Simulation summary

Calculations on Sr3Hf3O12B2 [P-62m, no. 189] with r²SCAN yield a high-frequency dielectric constant ε∞ of 3.48, a lowest zone-center optical phonon frequency of 22 cm-1, a top of the phonon spectrum at Γ with the LO–TO correction applied of 1407 cm-1 and a mean polar phonon frequency of 126 cm-1.
In experiments on CuAlO2 (R-3m), the electronic permittivity is 5.1 (single crystal, in the basal plane, fit to refractive-index dispersion from interference fringes). With HSE06, we obtain for delafossite CuAlO2 [R-3m] a high-frequency dielectric constant ε∞ of 4.56, a lowest zone-center optical phonon frequency of 152 cm-1 and a top of the phonon spectrum at Γ with the LO–TO correction applied of 888 cm-1.
With r²SCAN, we obtain for Mo3Cs2O10 [C2/c, no. 15] a high-frequency dielectric constant ε∞ of 3.01, a lowest zone-center optical phonon frequency of 35 cm-1 and a top of the phonon spectrum at Γ with the LO–TO correction applied of 982 cm-1.
As measured, LiNbO3 (R3c) has an electronic permittivity of 4.5 (single crystal, at 1060 nm, square of refractive index at 1.06 um). Calculations on LiNbO3 (LN) [Pnma, no. 62] with HSE06 yield a high-frequency dielectric constant ε∞ of 5.22, a lowest zone-center optical phonon frequency of -178 cm-1 and a top of the phonon spectrum at Γ with the LO–TO correction applied of 910 cm-1.
Calculations on clinocervantite (antimony(III,V) oxide) with HSE06 yield a high-frequency dielectric constant ε∞ of 4.52, a lowest zone-center optical phonon frequency of 88 cm-1 and a top of the phonon spectrum at Γ with the LO–TO correction applied of 828 cm-1.
Calculations on Mg2K2Si2O7 [P-31m, no. 162] with r²SCAN yield a high-frequency dielectric constant ε∞ of 2.80.
Calculations on La2Te2S [Cmc2_1, no. 36] with r²SCAN yield a high-frequency dielectric constant ε∞ of 7.85.
With r²SCAN, we obtain for TaO3CN [Pc, no. 7] a high-frequency dielectric constant ε∞ of 3.83, a frequency of the lowest-lying optical mode of 35 cm-1, a top of the phonon spectrum at Γ with the LO–TO correction applied of 2400 cm-1 and a total bandwidth of hyperbolic dispersion of 701 cm-1.
With r²SCAN, we obtain for NaAuTe [Cmme] a high-frequency dielectric constant ε∞ of 6.31, a lowest zone-center optical phonon frequency of 37 cm-1 and a top of the phonon spectrum at Γ with the LO–TO correction applied of 205 cm-1.
Calculations on ZnNaP [P4/nmm, no. 129] with r²SCAN yield a high-frequency dielectric constant ε∞ of 7.86, a frequency of the lowest-lying optical mode of 117 cm-1, a top of the phonon spectrum at Γ with the LO–TO correction applied of 321 cm-1 and a frequency of Na vibrating in phase with its periodic images of 156 cm-1.
Calculations on KAlO2 [I-42d] with r²SCAN yield a high-frequency dielectric constant ε∞ of 2.58, a frequency of the lowest-lying optical mode of 104 cm-1, a top of the phonon spectrum at Γ with the LO–TO correction applied of 937 cm-1 and a frequency of K vibrating in phase with its periodic images of 141 cm-1.
Calculations on Ca2NaSiN3 [C2/m, no. 12] with r²SCAN yield a high-frequency dielectric constant ε∞ of 4.63, a lowest zone-center optical phonon frequency of 119 cm-1, a top of the phonon spectrum at Γ with the LO–TO correction applied of 921 cm-1 and a mean polar phonon frequency of 202 cm-1.
Calculations on BiTaO4 (bismuth tantalate) [C2/c, no. 15] with r²SCAN yield a high-frequency dielectric constant ε∞ of 5.52, a lowest zone-center optical phonon frequency of -37 cm-1 and a top of the phonon spectrum at Γ with the LO–TO correction applied of 902 cm-1.
Calculations on AcBN2 [Cmc2_1, no. 36] with r²SCAN yield a high-frequency dielectric constant ε∞ of 5.89, a lowest zone-center optical phonon frequency of 34 cm-1, a top of the phonon spectrum at Γ with the LO–TO correction applied of 1307 cm-1 and a mean polar phonon frequency of 180 cm-1.
With r²SCAN, we obtain for Ba2CaMoO6 [Fm-3m] a high-frequency dielectric constant ε∞ of 4.44, a lowest zone-center optical phonon frequency of -77 cm-1 and a top of the phonon spectrum at Γ with the LO–TO correction applied of 811 cm-1.
Calculations on RbAgSb2Te4 [R-3m] with r²SCAN yield a high-frequency dielectric constant ε∞ of 18.32.
When Al2O3 (amorphous) is measured, the electronic permittivity is 3.2. With r²SCAN, we obtain for Al2O3 (aluminium oxide) [Cmc2_1, no. 36] a high-frequency dielectric constant ε∞ of 3.03, a frequency of the lowest-lying optical mode of 111 cm-1, a top of the phonon spectrum at Γ with the LO–TO correction applied of 978 cm-1 and a polar coupling factor 1/ε(∞) − 1/ε(0) of 0.254.
With r²SCAN, we obtain for BiPSe2S2 [P-1, no. 2] a high-frequency dielectric constant ε∞ of 7.59.
Calculations on K3OI [Pm-3m] with r²SCAN yield a high-frequency dielectric constant ε∞ of 2.97.
Calculations on NaInO2 (sodium indate) [R-3m, no. 166] with r²SCAN yield a high-frequency dielectric constant ε∞ of 3.57, a lowest zone-center optical phonon frequency of 151 cm-1 and a top of the phonon spectrum at Γ with the LO–TO correction applied of 551 cm-1.
Measurements on ZnSnAs2 (I-42d) find an electronic permittivity of 13 (in the basal plane). Calculations on chalcopyrite ZnSnAs2 [I-42d] with r²SCAN yield a high-frequency dielectric constant ε∞ of 13.62.
Calculations on ZrRbCl5 [C2/m, no. 12] with r²SCAN yield a high-frequency dielectric constant ε∞ of 3.23.
With r²SCAN, we obtain for cubic magnesium hexafluorozirconate a high-frequency dielectric constant ε∞ of 1.95, a lowest zone-center optical phonon frequency of -15 cm-1 and a top of the phonon spectrum at Γ with the LO–TO correction applied of 664 cm-1.
With r²SCAN, we obtain for NaB5C [P4mm, no. 99] a high-frequency dielectric constant ε∞ of 5.49, a lowest zone-center optical phonon frequency of 150 cm-1 and a top of the phonon spectrum at Γ with the LO–TO correction applied of 1367 cm-1.
Calculations on GeAs2 (germanium diarsenide) [Pnma, no. 62] with r²SCAN yield a high-frequency dielectric constant ε∞ of 15.60, a lowest zone-center optical phonon frequency of 45 cm-1 and a top of the phonon spectrum at Γ with the LO–TO correction applied of 281 cm-1.
With r²SCAN, we obtain for KRa2LaO4 [Cmmm] a high-frequency dielectric constant ε∞ of 3.71, a frequency of the lowest-lying optical mode of 40 cm-1 and a maximum phonon frequency ω_max of 433 cm-1.
Calculations on TiPb3O6 [P4bm, no. 100] with r²SCAN yield a high-frequency dielectric constant ε∞ of 5.78, a lowest zone-center optical phonon frequency of 33 cm-1, a top of the phonon spectrum at Γ with the LO–TO correction applied of 846 cm-1 and a mean polar phonon frequency of 69 cm-1.
Calculations on In2LuF9 [C2/c, no. 15] with r²SCAN yield a high-frequency dielectric constant ε∞ of 1.93, a lowest zone-center optical phonon frequency of 38 cm-1 and a top of the phonon spectrum at Γ with the LO–TO correction applied of 596 cm-1.
With r²SCAN, we obtain for 2H beta-copper thiocyanate a high-frequency dielectric constant ε∞ of 4.59, a lowest zone-center optical phonon frequency of 26 cm-1, a top of the phonon spectrum at Γ with the LO–TO correction applied of 2206 cm-1 and a mean polar phonon frequency of 124 cm-1.
With HSE06, we obtain for NbBiPb2O6 [R3, no. 146] a high-frequency dielectric constant ε∞ of 5.22, a lowest zone-center optical phonon frequency of 44 cm-1 and a top of the phonon spectrum at Γ with the LO–TO correction applied of 790 cm-1.
With r²SCAN, we obtain for Al2BP3O12 [P1] a high-frequency dielectric constant ε∞ of 2.26, a lowest zone-center optical phonon frequency of 69 cm-1 and a top of the phonon spectrum at Γ with the LO–TO correction applied of 1297 cm-1.
With r²SCAN, we obtain for ScYCl3 [C2/m, no. 12] a high-frequency dielectric constant ε∞ of 6.59.